Formula  Space group  Case  Theory  Remark  Result  measured
AuMnSb  #129  -  GGA-PBEsol  -  density 11.05 g/cm³; mean distance to the nearest neighbour 2.763 Å; lattice constant a 3.839 Å; lattice constant c 7.619 Å; mean distance from the Mn site to its 9 nearest neighbours 2.807 Å  -
CoNiGeSi  Pm  -  DFT-LDA  doubtful: it includes the strain energy of another functional's geometry  energy of formation -0.49 eV per atom  -
1T-HfSe₂  #164  at 4 GPa  r2SCAN+SOC  -  calculated band gap 0.00 eV  HfSe2 (P-3m1) at ambient pressure: band gap = 1.1 eV
Pb₂SSe  #227  -  PET-MAD-S 1.6 (machine-learned potential)  -  energy of formation -0.69 eV per atom  -
Hf2SnO6  Immm  -  GGA-PBEsol  -  density 9.769 g/cm³; mean distance to the nearest neighbour 2.179 Å; lattice constant a 3.539 Å; lattice constant b 5.061 Å; lattice constant c 10.85 Å; mean distance from the Sn site to its 8 nearest neighbours 2.193 Å  -
CoAg  #166  +2.25% uniaxial strain along [0001]  MACE-MPA-0 (machine-learned potential)  -  volume 14.9 Å³ per atom  -
hexagonal LaH₃O₃  #176  on the lattice of PrH3O3  GGA-PBE  -  mean distance to the nearest neighbour 1.199 Å; mean distance from the La site to its 15 nearest neighbours 2.693 Å  -
α-Ga₂O₃  -  -2.4% biaxial strain in the (0001) plane  r²SCAN  -  energy relative to the unstrained cell 17.53 meV/atom; mean in-plane stress, positive in tension -12.61 GPa  -
Ga₅AlP₂As₄  #146  -  PET-OMAD-S+D3(BJ) (machine-learned potential)  -  volume 21.2 Å³ per atom  -
WSSe  #160  -  HSE06@PBE  -  calculated smallest direct gap 2.390 eV  WSSe (alloy, P63/mmc): optical gap = 1.77 eV (1 layer, micro-photoluminescence peak)
BaSrHf₂O₆  #123  -1% biaxial strain in the (001) plane  GGA-PBE  doubtful  hole mass (harmonic mean over directions) 1.260 m_e; energy relative to the unstrained cell 3.667 meV/atom  -
AlGa₃O₆  #8  -1% uniaxial strain along [001]  GFN1-xTB (tight binding)  -  energy relative to the unstrained cell 0.638 meV/atom; uniaxial stress, positive in tension -1.838 GPa  -